Computed values

Within rVV10, C6H20Cl2N2O10 (space group C2/c) is found to have an effective mass of electrons of 1.17 m_e.
C2H3P (space group Cmc21) was studied in rVV10, where its effective mass of electrons equals 1.29 m_e.
Within r2SCAN+D3(BJ)-ATM, C18H10Cl2 (space group P-1) (at p = 3 GPa) (remark: doubtful) is found to have an effective mass of electrons of 4.51 m_e.
the magnesium silver scandium selenide MgAgScSe3 (space group Cm) was studied in mBEEF, where its effective mass of electrons equals 1.72 m_e.
Within DFT-r2SCAN, the silver sodium indium selenide AgNaIn2Se4 (space group I-42m) is found to have an effective mass of electrons of 0.14 m_e.
Sr3TiSiO7 (space group I4mm) was studied in DFT-r2SCAN, where its effective mass of electrons equals 0.62 m_e.
Within DFT-HSE06, AlBiO3 (space group C2/m) (on the lattice of ScBiO3) is found to have an effective mass of electrons of 0.74 m_e.
quadruple perovskite Cs4CdBi2Cl12 was studied in MS0, where its effective mass of electrons equals 0.61 m_e.
Within r2SCAN+D3(BJ), Mg2In2Se3Te2 (space group P-3m1) is found to have an effective mass of electrons of 0.29 m_e.
Within DFT-PBEsol, rubidium dibromoiodide (space group R-3m) is found to have an effective mass of electrons of 0.81 m_e.
Within DFT-r2SCAN, the barium lanthanum oxide Ba2La2O5 (space group P4/mmm) (same cell size and shape as Ba2Y2O5) is found to have an effective mass of electrons of 0.68 m_e.
AgBSe2 (space group C2/c) was studied in DFT (LDA), where its effective mass of electrons equals 0.19 m_e.
In the lab, SiO2 (amorphous) shows an electron mass of 0.5 m_e (film, tunnelling effective mass, thermally grown thin oxide, Fowler-Nordheim tunnelling). Within GLLB-SC, silica (space group P1) ([100] axis strained uniaxially by +1%) is found to have an effective mass of electrons of 0.64 m_e.
LaScGeN2O2 (space group P3m1) was studied in DFT-r2SCAN, where its effective mass of electrons equals 0.65 m_e.
the indium gallium aluminum phosphide In4Ga2AlP7 (space group R3m) (uniaxially strained by +1% along [1-100], zero transverse strain) was studied in DFT-PBEsol, where its effective mass of electrons equals 0.09 m_e.
Within rVV10, C16H16N2Se4 (space group P-1) is found to have an effective mass of electrons of 2.30 m_e.
YCoZn4 intermetallic (space group F-43m) (at p = 2.5 GPa) was studied in optPBE-vdW (remark: doubtful: the gap is so narrow that the bands may be inverted), where its effective mass of electrons equals 0.88 m_e.
Within rVV10, carbon ditelluride (space group Pbcn) (remark: doubtful) is found to have an effective mass of electrons of 0.59 m_e.
Within DFT-r2SCAN, SnSeO (space group P31) ((0001) in-plane biaxial strain of -1%) is found to have an effective mass of electrons of 0.28 m_e.
Ag2CdSiS2Se2 (space group C2) ((001) in-plane biaxial strain of -1.6%) was studied in DFT-r2SCAN, where its effective mass of electrons equals 0.17 m_e.
C7H4BrNS (space group P21) (at p = 1.5 GPa) was studied in optB88-vdW, where its effective mass of electrons equals 2.02 m_e.
Experimentally, MoSe2 (1H monolayer, P63/mmc) has an electron mass of 0.8 m_e (monolayer, temperature dependence of Shubnikov-de Haas oscillation amplitude). 3R-molybdenum diselenide ([0001] axis strained uniaxially by +2%) was studied in DFT (LDA), where its effective mass of electrons equals 0.58 m_e.
the potassium magnesium bismuth iodide KMgBiI6 (space group P312) was studied in r2SCAN+rVV10, where its effective mass of electrons equals 0.88 m_e.
Bi4SSe3Te2 (space group R3m) was studied in r2SCAN+D3(BJ), where its effective mass of electrons equals 0.16 m_e.